{"formula": "lutetium oxide", "sg": "Amm2", "xc": "PBE0", "ε_inf": 3.24, "frequency of the lowest-lying optic mode at the zone centre [1/cm]": 115, "wavenumber of the highest vibrational mode at the Brillouin zone center with TO–LO splitting [1/cm]": 681, "measured": "Lu2O3 (Ia-3): electronic permittivity = 4"}
{"formula": "VW2Si6", "sg": "I4/mmm", "xc": "Meep, on r²SCAN", "wire-grid polarizer extinction ratio at 365 nm [dB]": 46.3, "transmittance of the wire-grid polariser at a wavelength of 365 nm [%]": 52}
{"formula": "ordered Sn0.5Ge0.5S", "sg": "P21/m", "xc": "r²SCAN+rVV10", "formation enthalpy [eV/atom]": -0.38}
{"formula": "Cs2RbTaO4", "sg": "R-3", "xc": "PBE0", "ε_inf": 2.52, "frequency of the lowest-lying optic mode at the zone centre [1/cm]": 22, "wavenumber of the highest vibrational mode at the Brillouin zone center with TO–LO splitting [1/cm]": 850}
{"formula": "KTlTa2O6", "sg": "Fm-3m", "xc": "DFT-r2SCAN", "atomic volume [Å^3/atom]": 13.0}
{"formula": "Cs5SnP3", "sg": "P21/c", "xc": "r²SCAN+rVV10", "atomic volume [Å^3/atom]": 37.1}
{"formula": "boron monoxide", "sg": "I-42d", "xc": "DFT-r2SCAN", "atomic volume [Å^3/atom]": 14.5}
{"formula": "K6LiCoTa4O12F6", "sg": "P-3m1", "xc": "the Bethe-Salpeter equation (on r²SCAN's bands)", "BSE binding energy of the lowest singlet exciton [eV]": 2.171, "energy separation from S_1 to the first bright excitonic state [meV]": 2121, "energy spacing from the lowest singlet exciton (S_1) to the first nondark one [meV]": 1542, "exciton singlet–triplet splitting [meV]": 705.9}
{"formula": "YNb3O6", "sg": "P63/mcm", "xc": "DFT-r2SCAN", "atomic volume [Å^3/atom]": 12.8}
{"formula": "CsLuMg6S8", "sg": "R-3m", "case": "temperature: 300", "xc": "DFT-r2SCAN", "κ_L,c(300 K) from DFT (r2SCAN) + phonon BTE [W/m·K]": 3.21}
{"formula": "AgCuSiTe3", "sg": "Cc", "case": "temperature: 600, bands: hse06, carriers: electrons, doping: 19", "xc": "strained cells' stresses (r²SCAN)", "input longitudinal modulus for the AMSET calculation [GPa]": 79}
{"formula": "AcScO3", "sg": "R-3c", "xc": "r²SCANh", "calculated E_g [eV]": 5.54}
{"formula": "ZnSi2O5", "sg": "Cccm", "xc": "DFT-r2SCAN", "remark": "without LO-TO splitting", "highest Γ-point phonon frequency [1/cm]": 1201}
{"formula": "BaTi5N6", "sg": "P4/nmm", "xc": "DFT-r2SCAN", "ρ_calc [g/cm^3]": 5.35, "formation energy ΔE_cp relative to the most competing phases [meV/atom]": 78, "cohesive energy of the solid [eV/atom]": 6.24, "electronic DOS g(E_F) [per eV per atom]": 0.22}
{"formula": "Ni2Pt3", "sg": "C2/m", "xc": "DFT-r2SCAN", "largest site-resolved magnetic moment [μB]": 0.97, "μ_0M_s [T]": 0.51, "unsigned degree of spin polarisation at E_F [%]": 65, "ferromagnetic stabilization energy relative to the lowest competing magnetic order [meV per magnetic atom]": 54}
{"formula": "TaPt2", "sg": "Immm", "xc": "r²SCAN, with independent particles", "365 nm k value of the film": 3.09, "film refractive index at 365 nm": 3.68}
{"formula": "BaLa2ZnTe5", "sg": "I4/mcm", "case": "temperature: 900, bands: hse06, carriers: electrons, doping: 19", "xc": "perturbation theory (r²SCAN)", "ε_∞ used in AMSET": 9.0}
{"formula": "Tm19S24", "sg": "C2/m", "xc": "DFT-r2SCAN", "bulk modulus [GPa]": 74}
{"formula": "IrSn2", "sg": "Fm-3m", "xc": "r²SCAN+rVV10", "atomic volume [Å^3/atom]": 21.3, "measured": "volume = 21.22 Å³/atom (diffraction)"}
{"formula": "Re7Ir", "sg": "P-3m1", "xc": "DFT-r2SCAN", "net magnetization [μ_B/atom]": 0.00}
{"formula": "KBaTiTaO6", "sg": "R3m", "xc": "DFT-r2SCAN", "minimum principal piezoelectric strain coefficient for a field along the polar axis [pC/N]": 7.9, "largest squared coupling factor of the thickness-shear mode [%]": 87.4}
{"formula": "KCuMgSiS4", "sg": "Pc", "xc": "DFT-r2SCAN", "formation enthalpy [eV/atom]": -1.06}
{"formula": "2H-tantalum disulfide", "sg": "P63/mmc", "xc": "optB86b-vdW", "net magnetization [μ_B/atom]": 0.00}
{"formula": "Li3MgBiSe", "sg": "R3m", "case": "(0001) facet", "xc": "r²SCAN+rVV10", "remark": "may be polar", "surface formation energy [J m⁻²]": 0.41}
{"formula": "trirutile Ta2VO6", "xc": "DFT-r2SCAN", "largest site-resolved magnetic moment [μB]": 2.06, "μ_0M_s [T]": 0.00, "ferromagnetic stabilization energy relative to the lowest competing magnetic order [meV per magnetic atom]": -16}
{"formula": "ZnAl4As4Se", "sg": "R3m", "case": "temperature: 300", "xc": "Boltzmann equation in the hybrid HSE06", "directionally averaged HSE06 κ_L at 300 K [W/m·K]": 23.3, "phonon thermal conductivity κ_ph in the direction where it is lowest, from the Boltzmann equation with HSE06 at 300 K [W/m·K]": 15.40, "ratio of maximum to minimum directional lattice thermal conductivity at 300 K from the Boltzmann transport equation with HSE06": 1.77, "average phonon broadening relative to mode frequency at 300 K from the BTE with the HSE06 hybrid functional [%]": 0.50, "off-diagonal fraction κ_OD/κ_L at 300 K from phonon Boltzmann transport at the HSE06 level [%]": 0.44}
{"formula": "Zr4CN3", "sg": "P-3m1", "xc": "DFT-r2SCAN", "shear modulus G [GPa]": 149, "elastic modulus [GPa]": 371}
{"formula": "CaPt3O6", "sg": "Immm", "xc": "Boltzmann equation in r²SCAN", "fraction of the phonon thermal conductivity carried by interband tunneling at 300 K (r2SCAN BTE) [%]": 1.14, "mean relative spectral width of the phonon modes at 300 K from Boltzmann transport theory at the r²SCAN level [%]": 0.85}
{"formula": "SrWON2", "sg": "P31", "xc": "HSE06 with spin-orbit coupling", "conduction-band-edge spin splitting calculated with HSE06 [meV]": 191, "linear-in-k spin-splitting parameter of the conduction band edge from HSE06 [eV Å]": 0.36, "Rashba contribution to the spin texture at the conduction band edge (HSE06) [%]": 0.00, "proportion of conduction band edge spin polarization along one axis, HSE06 hybrid functional [%]": 100, "overall weight of one spin axis in the CB-edge spin texture with the HSE06 hybrid functional [%]": 100, "valley splitting Δ_v of the valence band edge at the HSE06 level [meV]": 0.000}
{"formula": "Zr3SeS5", "sg": "Pmn21", "case": "(010) facet, different surface termination", "xc": "r²SCAN+rVV10", "surface formation energy [J m⁻²]": 0.34}
{"formula": "SrCu8Au4Zn", "sg": "I4/mcm", "xc": "DFT-r2SCAN", "ρ_calc [g/cm^3]": 11.03, "formation energy ΔE_cp relative to the most competing phases [meV/atom]": 57, "cohesive energy of the solid [eV/atom]": 3.61, "electronic DOS g(E_F) [per eV per atom]": 0.26}
{"formula": "K2Mg3Te4", "sg": "C222", "xc": "r²SCAN+rVV10", "shear modulus G [GPa]": 8, "elastic modulus [GPa]": 21}